Q: What does rMS-RPBEl give for Nb3V2Cr in Cmmm, orthorhombic?
A: The atomic volume is 15 Å³ per atom.

Task: estimate the r2SCAN+D4 result for delafossite CuAlO2 in R-3m (-0.8% uniaxial strain along [11-20]).
Answer: atomic volume 10 Å³ per atom
When unstrained CuAlO2 (R-3m) is measured, the volume is 10.04 Å³/atom (diffraction).

Q: What does rVV10 give for ordered Sn0.75Ge0.25S0.5Se1.5 in P3m1, trigonal (-1.2% uniaxial strain parallel to [1-100])?
A: The atomic volume is 25 Å³ per atom.

Task: estimate the rev-vdW-DF2 result for MoP2 in Fd-3m, cubic.
Answer: atomic volume 47 Å³ per atom

Q: What does DFT (PBEsol) give for Ag3Pt5 in Amm2, orthorhombic?
A: The atomic volume is 16 Å³ per atom.

Task: estimate the MACE-MPA-0+D3(BJ) (machine-learned potential) result for LaInO3 in P6_3/mmc, hexagonal (-2% uniaxial strain parallel to [11-20]).
Answer: atomic volume 16 Å³ per atom
As measured, unstrained LaInO3 (Pnma) has a volume of 13.97 Å³/atom (295 K, diffraction).

Task: estimate the r2SCAN meta-GGA result for AgTaO3 in C2/m, monoclinic (-1.6% (010) biaxial strain).
Answer: atomic volume 14 Å³ per atom
Measurements on unstrained AgTaO3 (R3c) find a volume of 12.10 Å³/atom (diffraction).

Task: estimate the HSE06 hybrid DFT result for ordered Sr2NBr0.5I0.5 in R-3m, rhombohedral.
Answer: atomic volume 26 Å³ per atom

Q: What does HSE06 hybrid DFT give for Ca5Bi2O2 in P4/mmm, tetragonal?
A: The atomic volume is 24 Å³ per atom.

Task: estimate the r2SCAN meta-GGA result for ordered Hf0.25Ti0.75RhAs in P-43m, cubic.
Answer: atomic volume 17 Å³ per atom

Task: estimate the LDA+U result for ordered Cd0.5Zn0.5S0.25Te0.75 in P3m1, trigonal.
Answer: atomic volume 28 Å³ per atom

Task: estimate the MS0 result for CaYPt2 in P4/mmm, tetragonal (+0.75% uniaxial strain parallel to [001]).
Answer: atomic volume 21 Å³ per atom

Task: estimate the DFT (PBEsol) result for Be2Cd3STe4 in Imm2 (at 2 GPa).
Answer: atomic volume 26 Å³ per atom

Q: What does PET-OMat-S (machine-learned potential) give for CsRbH2Cl4 in I422?
A: The atomic volume is 30 Å³ per atom.

Q: What does BEEF-vdW give for H2CdO2 in Cm, monoclinic (+2% (001) biaxial strain)?
A: The atomic volume is 11 Å³ per atom.
In the lab, unstrained H2CdO2 (Cm) shows a volume of 9.85 Å³/atom (diffraction).

Task: estimate the r2SCAN meta-GGA result for ordered FrKBr0.5Cl1.5 in Pm, monoclinic.
Answer: atomic volume 39 Å³ per atom

Q: What does DFT (PBEsol) give for SrCuO2 in Cmmm?
A: The atomic volume is 13 Å³ per atom.

Q: What does HISS give for Al3Rh3NiPd2Zn3 in Imm2, orthorhombic?
A: The atomic volume is 13 Å³ per atom.

Task: estimate the r2SCAN+SOC result for chalcopyrite CuGaTe2 in I-42d.
Answer: atomic volume 27 Å³ per atom

Q: What does r2SCAN meta-GGA give for ScZnAu4 in Cmmm, orthorhombic?
A: The atomic volume is 17 Å³ per atom.

Task: estimate the r2SCAN+D3(BJ) result for Cu2ZnSnSe4 in I-42m, tetragonal.
Answer: atomic volume 23 Å³ per atom
In experiments on it, the volume is 22.93 Å³/atom (diffraction).

Q: What does HSE06 hybrid DFT give for Ti2BN in Cmcm?
A: The atomic volume is 10 Å³ per atom.

Task: estimate the optB88-vdW result for Si4GeC3 in P-43m, cubic (+0.8% (001) biaxial strain).
Answer: atomic volume 13 Å³ per atom

Q: What does PET-OMat-S (machine-learned potential) give for Y8Si5C in I-4, tetragonal (+1.2% (001) biaxial strain)?
A: The atomic volume is 24 Å³ per atom.

Q: What does PET-OMAD-S (machine-learned potential) give for Ga3AlN3As in Cm, monoclinic?
A: The atomic volume is 13 Å³ per atom.

Task: estimate the PET-MAD-S 1.6 (machine-learned potential) result for VSiC2 in R3m, rhombohedral.
Answer: atomic volume 11 Å³ per atom

Q: What does r2SCAN meta-GGA give for CdSnZn2Te4 in I-4, tetragonal (-0.75% uniaxial strain parallel to [001])?
A: The atomic volume is 34 Å³ per atom.

Task: estimate the DFT (PBEsol) result for Y2BiTe in R-3m, rhombohedral.
Answer: atomic volume 29 Å³ per atom

Task: estimate the SG4 result for AgIn3 in P4/mmm, tetragonal.
Answer: atomic volume 22 Å³ per atom

Task: estimate the DFT (PBEsol) result for TaMoRu3Co3 in P4mm, tetragonal.
Answer: atomic volume 13 Å³ per atom

Task: estimate the optB88-vdW result for Ti4C2SbAs in P-6m2, hexagonal.
Answer: atomic volume 14 Å³ per atom

Q: What does r2SCAN+rVV10 give for Cd3Mg2Te5 in R3m?
A: The atomic volume is 34 Å³ per atom.